Comparing methods with experiment: lattice constant c

### TiCoGe (P-62m)
| source | value | notes |
|---|---|---|
| r2SCAN | 3.69 Å | calculated |
| PBEsol | 3.72 Å | calculated |
| PBE | 3.756 Å | calculated |
| expt. | 3.728 Å | Fe2P type |

### Ag2Ta4O11 (R-3c)
| source | value | notes |
|---|---|---|
| r2SCAN | 37.01 Å | calculated |
| expt. | 36.871 Å | - |

### LaFe4Al8 (I4/mmm)
| source | value | notes |
|---|---|---|
| PBEsol | 4.992 Å | calculated |
| PBE | 5.042 Å | calculated |
| r2SCAN | 5.012 Å | calculated |
| expt. | 5.075 Å | tetragonal |

### Pu2O2S (P-3m1)
| source | value | notes |
|---|---|---|
| PBEsol | 6.542 Å | calculated |
| expt. | 6.77 Å | Ce2O2S type |
| expt. | 6.768 Å | A-type rare earth oxide |
| expt. | 6.769 Å | Ce2O3 type |
| expt. | 6.76 Å | La2O3 type |

### Ga2H3P3O9 (P63/m)
| source | value | notes |
|---|---|---|
| PBE | 7.356 Å | calculated |
| expt. | 7.241 Å | diffraction |

### HoFe2B2 (I4/mmm)
| source | value | notes |
|---|---|---|
| PBEsol | 9.195 Å | calculated |
| expt. | 9.425 Å | ThCr2Si2 type, 298 K |

### ScOs2 (P63/mmc)
| source | value | notes |
|---|---|---|
| r2SCAN | 8.57 Å | calculated |
| PBE | 8.531 Å | calculated |
| PBE0 | 8.551 Å | calculated |
| LDA | 8.393 Å | calculated |
| PBEsol | 8.454 Å | calculated |
| expt. | 8.484 Å | C14 |
| expt. | 8.484 Å | hexagonal Laves C14, MgZn2-type, 300 K, powder XRD |

### TbIr2Si2 (I4/mmm)
| source | value | notes |
|---|---|---|
| PBEsol | 9.907 Å | calculated |
| expt. | 9.94 Å | diffraction |

### KLi6IrO6 (R-3m)
| source | value | notes |
|---|---|---|
| r2SCAN | 7.107 Å | calculated |
| expt. | 7.1 Å | stuffed α-Li6UO6 type |

### Y2Co7B3 (P6/mmm)
| source | value | notes |
|---|---|---|
| PBE | 12.73 Å | calculated |
| expt. | 12.887 Å | 298 K |
| expt. | 12.899 Å | 298 K |
| expt. | 12.88 Å | 298 K |

### Pd3Pb2Se2 (R-3m)
| source | value | notes |
|---|---|---|
| r2SCAN | 14.63 Å | calculated |
| expt. | 14.621 Å | diffraction |

### LiTaF6 (R-3)
| source | value | notes |
|---|---|---|
| r2SCAN | 13.61 Å | calculated |
| PBE | 13.77 Å | calculated |
| PBEsol | 13.6 Å | calculated |
| expt. | 13.618 Å | 299 K, synchrotron powder XRD |

### MgNd2Ni2 (P4/mbm)
| source | value | notes |
|---|---|---|
| PBE | 3.884 Å | calculated |
| PBEsol | 3.756 Å | calculated |
| expt. | 3.823 Å | X-ray diffraction |

### rutile-type RuO2
| source | value | notes |
|---|---|---|
| vdW-DF2 | 3.196 Å | calculated |
| HSE06 | 3.095 Å | calculated |
| PBE | 3.12 Å | calculated |
| PBE0 | 3.098 Å | calculated |
| r2SCAN | 3.108 Å | calculated |
| expt. | 3.105 Å | powder |
| expt. | 3.106 Å | tetragonal |

### PbBi2Nb2O9 (I4/mmm)
| source | value | notes |
|---|---|---|
| PBE+D3(BJ) | 24.68 Å | calculated |
| expt. | 25.53 Å | diffraction |

### GdCuGa3 (I4mm)
| source | value | notes |
|---|---|---|
| PBEsol | 10.39 Å | calculated |
| expt. | 10.533 Å | 293 K, diffraction |